Computed values

- B₇InP₈ (Pmm2): r²SCAN+D3(BJ) calculated density 2.652 g cm⁻³, average distance from each atom to its closest neighbor 1.878 Å, unit-cell parameter a 3.262 Å, unit cell dimension b 7.194 Å, length of lattice vector c 11.69 Å, ⟨dNN⟩ (In site, 3-fold coordination) 2.287 Å
- Cu3Au-type Pd₃Sn: DFT (PBE) calculated density 11.03 g cm⁻³, average distance from each atom to its closest neighbor 2.856 Å, unit-cell parameter a 4.040 Å, ⟨dNN⟩ (Pd site, 12-fold coordination) 2.856 Å [observed: a = 3.975 Å]